When unstrained Ni0.75Pd0.25 (alloy, Fm-3m) is measured, the saturation moment per atom is 0.59 μB.
Q: What does DFT (PBE) give for Ni₃Pd [#65] (ε_biax = -1.2% in the (100) plane)?
A: The net magnetization is 0.57 Bohr magnetons per atom.

Task: estimate the revTPSS result for VTiO₄ [#65].
Answer: net magnetization 0.17 Bohr magnetons per atom

Task: estimate the PBE+U result for V₂TiCsO₇ [#13].
Answer: net magnetization 0.09 Bohr magnetons per atom

As measured, unstrained Ni3Mn (Cu3Au type, Pm-3m) has a saturation moment per atom of 1.1 μB (0 K, ordered state).
Task: estimate the DFT (PBE) result for Ni₃Mn [#221] (ε_biax = +1.6% in the (110) plane).
Answer: net magnetization 1.11 Bohr magnetons per atom

Q: What does LAK give for ordered NaMnAs₀.₅Sb₀.₅ [#99] (ε_biax = -2.25% in the (001) plane)?
A: The net magnetization is 0.00 Bohr magnetons per atom.

Task: estimate the DFT (PBE) result for NiFe₂V [#166].
Answer: net magnetization 0.71 Bohr magnetons per atom

Q: What does DFT (PBEsol) give for Mn₂GeB [#31]?
A: The net magnetization is 0.79 Bohr magnetons per atom.

Task: estimate the optB88-vdW result for PtVSe₄ [#12].
Answer: net magnetization 0.20 Bohr magnetons per atom

Q: What does DFT-LDA give for VWO₄ [#30]?
A: The net magnetization is 0.19 Bohr magnetons per atom.

Task: estimate the DFT-LDA result for CoFe₂ [#69] (ε_biax = +1.5% in the (010) plane).
Answer: net magnetization 2.16 Bohr magnetons per atom

Q: What does DFT (PBEsol) give for Sn₂In₂Pd₃Co₃ [#25]?
A: The net magnetization is 0.25 Bohr magnetons per atom.

Q: What does r2SCAN meta-GGA give for NiPdFe₆ [#123]?
A: The net magnetization is 2.26 Bohr magnetons per atom.

Task: estimate the LDA (VWN) result for SnVTe₄ [#156] (FM ordering).
Answer: net magnetization 0.24 Bohr magnetons per atom

In the lab, FePt (L1_0, P4/mmm) shows a saturation moment per atom of 1.7 μB (approximate value, magnetometry).
Task: estimate the r2SCAN+rVV10 result for FePt [#221] (remark: not the ground state).
Answer: net magnetization 1.80 Bohr magnetons per atom

Task: estimate the DFT (PBEsol) result for FeBiLaScO₆ [#146] (-0.75% [0001] uniaxial strain) (remark: not the ground state).
Answer: net magnetization 0.50 Bohr magnetons per atom

Task: estimate the r2SCAN meta-GGA result for GdNaO₂ [#141] (ε_biax = +3% in the (001) plane).
Answer: net magnetization 1.75 Bohr magnetons per atom

Q: What does DFT (PBE) give for Fe₂Sr₂OS₂F₂ [#139] (FM ordering)?
A: The net magnetization is 0.89 Bohr magnetons per atom.

Task: estimate the vdW-DF-cx result for HfCoPt6 [P4/mmm].
Answer: net magnetization 0.00 Bohr magnetons per atom

Task: estimate the DFT (PBE) result for CoFe₆ [#12] (-0.5% [001] uniaxial strain).
Answer: net magnetization 2.31 Bohr magnetons per atom

Task: estimate the DFT-LDA result for SnZnNiCo [#99].
Answer: net magnetization 0.14 Bohr magnetons per atom

When Fe0.5Ni0.5 (alloy, Fm-3m) is measured, the saturation moment per atom is 1.69 μB (experimental value quoted from Swartzendruber et al.).
Q: What does DFT-LDA give for NiFe [R-3m] (remark: doubtful)?
A: The net magnetization is 1.44 Bohr magnetons per atom.

Q: What does r2SCAN meta-GGA give for VScAs₂ [#166]?
A: The net magnetization is 0.48 Bohr magnetons per atom.

Task: estimate the mBJ result for ilmenite-type SnMnO₃ (ε_biax = -3% in the (0001) plane).
Answer: net magnetization 0.00 Bohr magnetons per atom

Q: What does HSE06 hybrid DFT give for ordered Hf₀.₅Ti₀.₅MoO₄ [#10] (+1% [001] uniaxial strain)?
A: The net magnetization is 0.33 Bohr magnetons per atom.

Q: What does PBE+D3(BJ) give for VMo₂WS₈ [#156] (ε_biax = +1.5% in the (0001) plane)?
A: The net magnetization is 0.06 Bohr magnetons per atom.

Q: What does DFT (PBEsol) give for ZnMn3O7 [R-3] (+2% biaxial strain in the (0001) plane, other dimensions held)?
A: The net magnetization is 0.82 Bohr magnetons per atom.

Q: What does PBE0 give for CrMgK₂F₆ [#139] (pressure: 2.5 GPa)?
A: The net magnetization is 0.40 Bohr magnetons per atom.

Task: estimate the DFT (PBE) result for ordered Hf₀.₅Ti₀.₅Mo₀.₅W₀.₅O₄ [#47] (+2% biaxial strain parallel to (100), zero out-of-plane strain).
Answer: net magnetization 0.22 Bohr magnetons per atom

Experimentally, Fe0.3333Co0.3333Ni0.3333 (alloy, Fm-3m) has a saturation moment per atom of 1.7 μB (5 K, SQUID magnetometry).
Q: What does DFT (PBE) give for NiCoFe [#156]?
A: The net magnetization is 1.57 Bohr magnetons per atom.

Q: What does DFT (PBEsol) give for PtReSb [#216]?
A: The net magnetization is 0.47 Bohr magnetons per atom.

Task: estimate the DFT (PBEsol) result for CoCsCl₃ [#194] (pressure: 1 GPa).
Answer: net magnetization 0.60 Bohr magnetons per atom

Q: What does DFT (PBE) give for InAg₅Cr₄ [#123]?
A: The net magnetization is 0.00 Bohr magnetons per atom.